Crystal, Symmetry, Functional, Static permittivity, lab value
Rb2MoO3(SeO3), Pnma, r2SCAN, 8, -
RbAsF₆, #148, r2SCAN, 5, -
Ruddlesden-Popper Ba₂SnO₄, -, r2SCAN, 17, -
LiCuO2, C2/m, r2SCAN, 14, -
LiTl₂YF₆, #225, r2SCAN+rVV10, 32, -
ordered Hf₀.₅Zr₀.₅O₂, #6, r2SCAN, 23, "Hf0.5Zr0.5O2 (alloy, Pca21): static permittivity 33.66 (at 100 kHz, 12 nm ALD ferroelectric film between TiN electrodes, annealed at 500 °C, from butterfly-shaped voltage sweep, capacitance-voltage)"
Hg₃(SCN)Cl₂, #139, r2SCAN, 15, -
NaPa₃O₈, #65, r2SCAN+rVV10, 22, -
NaTaMoO₆, #146, r2SCAN, 40, -
Rb₂PtI₄, #123, r2SCAN+rVV10, 5, -
Sc₂ZrO₅, #2, r2SCAN, 22, -
Li₃H₂F, #164, r2SCAN, 11, -
FrLaO₂, #152, HSE06, 11, -
OsSbTe, #14, r2SCAN+rVV10, 26, -
BiB₃O₆, #146, r2SCAN, 7, "BiB3O6 (α, C2): static permittivity 12 (single crystal, 298 K, eps11 component, constant stress, impedance method)"
Rb2SiAs2, Ibam, r2SCAN+rVV10, 9, -
Mo₃Te₂O₁₅, #9, r2SCAN, 24, -
SrTiSiO₅, #15, r2SCAN, 71, -
scheelite-type YVO₄, #88, r2SCAN, 16, "YVO4 (I41/amd): static permittivity 9.9 (polycrystal, microwave dielectric measurement)"
CaHg₂B₆O₁₂, #2, HSE06, 6, -
SnICl, #29, r2SCAN+rVV10, 29, -
delafossite CuScO₂, #166, r2SCAN, 12, -
KAlMo₂O₈, #164, r2SCAN, 7, -
AlSbTe, Pnma, r2SCAN, 11, -
CdSb₂Se₄, #166, r2SCAN+rVV10, 73, -
Cs₃V₅O₁₄, #157, r2SCAN, 17, -
RbNaSiO₃, #4, r2SCAN, 8, -
Ca3AlN3, P21/c, r2SCAN, 18, -
BaNbSbO₆, #7, r2SCAN, 24, -
Zn₂(TeO₃)Cl₂, #56, r2SCAN+D4, 8, -
CsRb2Ta(O2)4, I-42m, r2SCAN, 10, -
demicheleite-(I) (BiSI), Pnma, r2SCAN+rVV10, 39, -